DFT results

Bi2Te2Se in R-3m, sheet, 2 layers by HSE06@PBE => calculated E_gap 0.7 eV; vs experiment: bulk Bi2Te2Se (kawazulite, rhombohedral tetradymite-type, R-3m): band gap = 0.3 eV (single crystal, 295 K, infrared reflectance with Kramers-Kronig analysis)
rutile-type SiO2 (100), film thickness 12.6 Å by DFT (LDA) => electron affinity χ 4.1 eV; vs experiment: SiO2 (phase not stated): electron affinity = 0.9 eV
LaErO3 (11-20) in P3m1, film thickness 3.8 Å by DFT (PBE) => average nearest-neighbor distance ⟨dNN⟩ 2.171 Å, film thickness t from the outermost nuclear positions 2.508 Å, closest atom–atom distance 2.133 Å
Sc2Ge2S5 in P-3m1, isolated sheet, 1L by rev-vdW-DF2 => average nearest-neighbor distance ⟨dNN⟩ 2.597 Å, z_max − z_min of the atomic positions 12.14 Å, length of lattice vector a 3.763 Å
MgSn2ZnO4 in Cmmm by WC => E_f -1.3 eV/atom
Bi2S3 in R-3m, isolated sheet, 2-layer slab by r2SCAN+D3(BJ) => electron affinity χ 5.2 eV
CaFCl in P63/mmc by SevenNet-0 (machine-learned potential) => E_f -3.2 eV/atom
La2CuO4 in Cmce by DFT (PBE) => DOS within ~0.4 eV of EF 0.148 states/eV per atom
Zn2Cd3SSe2Te2 in Cm by PET-OMat-S (machine-learned potential) => Hill shear modulus 18.03 GPa, isotropic Young's modulus in the Voigt–Reuss–Hill (VRH) scheme 47.67 GPa, max. Γ phonon freq. (computed cell) 268.5 cm^-1, mixing enthalpy with respect to Cm Zn5SSe2Te2 and Cm Cd5SSe2Te2 12.66 meV per atom, Poisson's ratio from the Hill-averaged bulk and shear moduli 0.322, longitudinal wave speed cL in a polycrystal 3.605 km s⁻¹
CrTiS4 in Cmmm, V_Ti (q = 0), pure-element reservoirs, 24-atom supercell by revPBE (remark: doubtful: it includes the strain energy of another functional's geometry) => ΔEf 6.1 eV
zinc-blende AlAs in F-43m by DFT (r2SCAN) => calculated E_gap 1.9 eV; vs experiment: band gap = 2.15 eV (300 K)
Li4Sr in P63/mmc, V_Sr (q = 0), 30-atom supercell, Li-rich conditions by vdW-DF (remark: doubtful: it includes the strain energy of another functional's geometry) => ΔEf 1.4 eV